GGA-PBEsol run on ZnSc2SnN4 [Pm, no. 6] finished: average distance between Sc and its 4 nearest neighbours = 2.085 Å
r²SCAN run on La2Ir3PdAl4 [P-4m2, no. 115], Pt substitutional on Pd (PtPd), 1 in every 4 substituted finished: density of states within about 0.4 eV of the Fermi energy = 0.598 states/eV per atom
r²SCAN run on vacancy-ordered double perovskite Rb2ZrCl6 [Fm-3m] finished: average volume per atom = 29.4 A^3/atom; vs experimental value: volume 29.29 Å³/atom (diffraction)
optB88-vdW run on Ca3AuIn3Ge2 [P-62m, no. 189], (10-10) slab, slab thickness = 6.3 Å (remark: doubtful: it includes the strain energy of another functional's geometry) finished: specific surface energy = 0.92 J/m^2
r²SCAN run on SiC2N4 [Pn-3m] finished: cell length a = 6.641 Å
GGA-PBEsol run on Nb4InC2P [P-6m2], (11-20) surface, 4.8 Å film finished: density of states within about 0.2 eV of the Fermi energy = 0.673 states/eV per atom
r²SCAN run on La3Ru2Cu4 [C2/m], (010) surface, 6.3 Å film finished: work function φ = 3.40 eV
HSE run on RhCo5Ni2 [Pmmn, no. 59], (100) slab, slab thickness = 4.0 Å finished: work function φ = 4.43 eV
GGA-PBEsol run on B3NPAs [Cm, no. 8] finished: density of states within about 0.4 eV of the Fermi energy = 0.085 states/eV per atom
GGA-PBEsol run on Fe3Co3Pt [I4mm, no. 107] finished: net spin moment = 1.93 Bohr magnetons per atom
r2SCAN+D3(BJ)-ATM run on CaZnOS [P63mc, no. 186], (11-20) slab, slab thickness = 7.5 Å (remark: doubtful: it includes the strain energy of another functional's geometry) finished: specific surface energy = 0.94 J/m^2
HISS run on MgZrTa2O8 [P2], neutral O vacancy (site 4 of 4), 24-atom cell finished: calculated largest energy gap near the Fermi level = 3.739 eV, calculated ε(lowest unoccupied) − ε(highest occupied) = 2.392 eV